{"compound": "ordered Hg0.25Zn0.75Se", "space_group": "P3m1", "method": "r2SCAN meta-GGA", "remark": "doubtful", "lattice thermal conductivity along the c axis at 300 K [W/(m K)]": 1.089}
{"compound": "CsLiZnSe2", "space_group": "I-4m2", "method": "DFT (PBEsol)", "remark": "doubtful", "lattice thermal conductivity along the c axis at 300 K [W/(m K)]": 1.206}
{"compound": "ordered In0.25Al0.75As0.25Sb0.75", "space_group": "R3m", "method": "DFT (PBEsol)", "remark": "doubtful", "lattice thermal conductivity along the c axis at 300 K [W/(m K)]": 5.990}
{"compound": "stannite Cu2HgGeS4", "space_group": "I-42m", "method": "DFT (PBEsol)", "remark": "doubtful", "lattice thermal conductivity along the c axis at 300 K [W/(m K)]": 1.796}
{"compound": "h-boron nitride", "method": "r²SCAN+rVV10", "remark": "doubtful", "lattice thermal conductivity along the c axis at 300 K [W/(m K)]": 6.047, "experiment": "thermal conductivity = 4.8 W/(m K) (along c, 295 K, time-domain thermoreflectance)"}
{"compound": "ordered InAs0.75Sb0.25", "space_group": "P3m1", "method": "r2SCAN meta-GGA", "remark": "doubtful; metallic, and in good metals electrons carry most of the heat; the lattice part leaves out scattering by electrons, so may be too high", "lattice thermal conductivity along the c axis at 300 K [W/(m K)]": 11.55}
{"compound": "Ga4SnSb2Te", "space_group": "I-42m", "method": "DFT (PBEsol)", "remark": "doubtful", "lattice thermal conductivity along the c axis at 300 K [W/(m K)]": 11.49}
{"compound": "Ga3P2Bi", "space_group": "P3m1", "method": "r2SCAN meta-GGA", "remark": "doubtful; metallic, and in good metals electrons carry most of the heat; the lattice part leaves out scattering by electrons, so may be too high", "lattice thermal conductivity along the c axis at 300 K [W/(m K)]": 5.569}
{"compound": "AlBN2", "space_group": "R3m", "method": "DFT (PBEsol)", "remark": "doubtful", "lattice thermal conductivity along the c axis at 300 K [W/(m K)]": 34.24}
{"compound": "3R-molybdenum ditelluride", "method": "r²SCAN+rVV10", "remark": "doubtful: two programs disagree under rVV10", "lattice thermal conductivity along the c axis at 300 K [W/(m K)]": 2.107, "experiment": "MoTe2 (P63/mmc): thermal conductivity = 2.5 W/(m K) (single crystal, along c, 300 K, TDTR)"}
{"compound": "wulfenite (PbMoO4)", "space_group": "I41/a", "method": "DFT (PBEsol)", "remark": "doubtful: two programs disagree under PBEsol", "lattice thermal conductivity along the c axis at 300 K [W/(m K)]": 1.218, "experiment": "thermal conductivity = 1.5 W/(m K) (along c)"}
{"compound": "Be3Zn3S4Te2", "space_group": "P3m1", "method": "r2SCAN meta-GGA", "remark": "doubtful", "lattice thermal conductivity along the c axis at 300 K [W/(m K)]": 9.286}